Calculated properties

GW (G0W0 from PBEsol) run on Mg2Ti2Ir2InAl (space group P-4m2), -1% biaxial strain in the (001) plane finished: calculated smallest direct gap = 1.286 eV, median energy of the optical transitions = 2.913 eV
HISS run on C32H30O8S2 (space group P-1), at 2 GPa finished: calculated smallest direct gap = 1.296 eV
HSE06 run on MgCdC2O6 (space group R-3), on the lattice of MgFeC2O6 finished: calculated smallest direct gap = 7.000 eV
HSE06+D3(BJ) run on C2H7N3O2 (space group P-1) finished: calculated smallest direct gap = 5.280 eV, hole mass (harmonic mean over directions) = 3.647 m_e
MS-B86bl run on K₂GeBr₆ (space group I4/m) finished: calculated smallest direct gap = 1.542 eV
HSE06 run on K₄Na₂AsBi (space group P6̄m2) finished: calculated smallest direct gap = 0.437 eV, hole mass (harmonic mean over directions) = 0.379 m_e
SCAN run on La2Sn2O7 (space group Fd-3m), +2.25% shear strain between [001] and [110] finished: calculated smallest direct gap = 3.515 eV; vs expt.: unstrained La2Sn2O7 (pyrochlore, Fd-3m): band gap = 4.5 eV
HSE06 run on Ba₃As₂P (space group P6̄2m) finished: calculated smallest direct gap = 1.145 eV
HSE06+D3 run on NbSeBr₂ (space group C2) finished: calculated smallest direct gap = 1.708 eV
PBEsol run on Cs₂PbF₂I₄ (space group I4/mmm) finished: calculated smallest direct gap = 0.207 eV
r2SCAN+rVV10 run on W₃Se₃S₂Te (space group Cm) finished: calculated smallest direct gap = 1.410 eV
PBEsol0 run on Cu3AgGa2Al2Te8 (space group C2), +0.8% biaxial strain in the (001) plane finished: calculated smallest direct gap = 1.541 eV
PBEsol run on ZnAc₂O₄ (space group I4/mmm), ε_biax = +0.5% in the (001) plane finished: calculated smallest direct gap = 2.907 eV
DD-RSH-CAM run on C₂₀H₁₄N₂S₆ (space group P2₁/c), at 1.5 GPa finished: calculated smallest direct gap = 2.175 eV
HSE06 run on CaAg₂S₂ (space group I4₁/amd), keeping the SrAg₂S₂ lattice finished: calculated smallest direct gap = 2.978 eV
r2SCAN run on MgMoO₄ (space group I4₁/a) finished: calculated smallest direct gap = 2.716 eV; vs expt.: MgMoO4 (C2/m): optical gap = 4.97 eV (the energy at which the edge's Urbach tails converge, from 100 to 500 K, by optical absorption, on a single crystal)
PBEsol run on ZnCdTe₂ (space group P4̄m2) finished: calculated smallest direct gap = 0.840 eV
DD-RSH-CAM run on Sr2ZnO2Cl2 (space group C2/m) finished: calculated smallest direct gap = 7.045 eV
HSEsol run on PbSiAs₂ (space group I4̄2d) finished: calculated smallest direct gap = 0.426 eV
PBEsol run on Ca2ZnWO6 (space group R3) finished: calculated smallest direct gap = 3.223 eV
r2SCAN-L run on SiGe (space group P4̄m2) finished: calculated smallest direct gap = 0.722 eV
RS-DDH run on ZnGa₂S₂TeSe (space group P1) finished: calculated smallest direct gap = 2.411 eV, median energy of the optical transitions = 6.012 eV
PBEsol run on Cs₅AuO₂Te (space group P4/mmm), [001] axis strained uniaxially by -0.75% finished: calculated smallest direct gap = 1.255 eV
PBEsol run on InGa₅P₂As₄ (space group Pm), ε_biax = +2.4% in the (001) plane, all other strains zero finished: calculated smallest direct gap = 0.219 eV
HSE06+D3 run on C3H7NO2 (space group P-1) finished: calculated smallest direct gap = 7.474 eV
HSE06 run on Be₂HgZn₂Se₅ (space group R3m), +1.5% [112̄0] uniaxial strain, lateral dimensions fixed finished: calculated smallest direct gap = 1.533 eV
HISS run on Ga4AlInN6 (space group Cmmm), +1.6% uniaxial strain along [001], other dimensions held finished: calculated smallest direct gap = 3.432 eV, energy relative to the unstrained cell = 2.824 meV/atom, uniaxial stress, positive in tension = 5.697 GPa
evGW0@PBEsol run on KFeAlH₆ (space group P312), keeping the KOsAlH₆ lattice finished: calculated smallest direct gap = 2.237 eV
HSE06 run on MgCd₂Zn₃Te₆ (space group Cm), ε_biax = -2.25% in the (010) plane, all other strains zero finished: calculated smallest direct gap = 1.973 eV
r2SCANh run on Sr4MgZnSb4 (space group Cm) finished: calculated smallest direct gap = 1.490 eV
evGW@r2SCAN run on SiSn (space group P3̄m1), [112̄0] axis strained uniaxially by -2% (remark: doubtful) finished: calculated smallest direct gap = 0.845 eV
rev-vdW-DF2 run on α-MoO₃, ε_biax = +1.6% in the (010) plane finished: calculated smallest direct gap = 2.865 eV; vs expt.: MoO3 (orthorhombic alpha-MoO3, Pnma): smallest direct gap = 3.2 eV (nanostructure, diffuse reflectance spectroscopy)